At the r²SCAN+rVV10 level, chalcopyrite MgSnSb2 shows an energy of formation of -0.19 eV/atom.

According to r²SCAN+rVV10, lead fluoride sulfate in No. 15 has an energy of formation of -1.96 eV/atom.

According to PBEsol, LiTi4N5 in I4/m has an energy of formation of -1.73 eV/atom.

At the r2SCAN level, MgAlSn in No. 139 shows an energy of formation of 0.03 eV/atom.

At the r2SCAN level, EuCo9Si2 in No. 141 shows an energy of formation of -0.14 eV/atom.

At the PBEsol level, Y3SiN in No. 127 shows an energy of formation of -1.08 eV/atom.

According to HSE06+D3, Cu2BeSiTe4 in No. 121 has an energy of formation of -0.18 eV/atom.

At the r2SCAN level, Cr4Ga2CN in No. 164 shows an energy of formation of -0.28 eV/atom.

At the r2SCAN level, CaGaSn in No. 194 shows an energy of formation of -0.59 eV/atom.

At the r2SCAN level, Hf4NiAs in No. 97 shows an energy of formation of -0.61 eV/atom.

According to r2SCAN, Y3Cu2Ga in No. 63 has an energy of formation of -0.38 eV/atom.

According to r²SCAN+rVV10, ZrHSe in No. 187 has an energy of formation of -1.04 eV/atom.

According to HSE06, Mo2SiO8 in No. 13 has an energy of formation of -1.97 eV/atom.

At the r2SCAN level, K2Cd3GeAs4 in No. 164 shows an energy of formation of -0.39 eV/atom.

At the r2SCAN level, dititanium carbide in No. 227 shows an energy of formation of -0.75 eV/atom.

According to HSE06, CsY3O5 in No. 62 has an energy of formation of -3.25 eV/atom.

At the HSE06 level, Dy2TeS2 in Immm shows an energy of formation of -2.10 eV/atom.

According to r2SCAN, HfTiInN in P-3m1 has an energy of formation of -1.16 eV/atom.

According to r2SCAN, LaHfPd6 in No. 225 has an energy of formation of -0.83 eV/atom.

According to HSE06, Cd2OTe in No. 122 has an energy of formation of -0.70 eV/atom.

According to r2SCAN, Mg2Ga2Se2S3 in P-3m1 has an energy of formation of -1.18 eV/atom.

At the r²SCAN+rVV10 level, disodium hexatitanate in No. 12 shows an energy of formation of -3.20 eV/atom. Measurements on it find a formation enthalpy of -6320 kJ/mol (powder, 298.15 K, hydrofluoric acid solution calorimetry).

According to r²SCAN+U+rVV10, Cu2(PO4)F in No. 15 has an energy of formation of -1.80 eV/atom.

At the optB86b-vdW level, Ta5B12 in No. 166 (NSP calculation) shows an energy of formation of -0.68 eV/atom.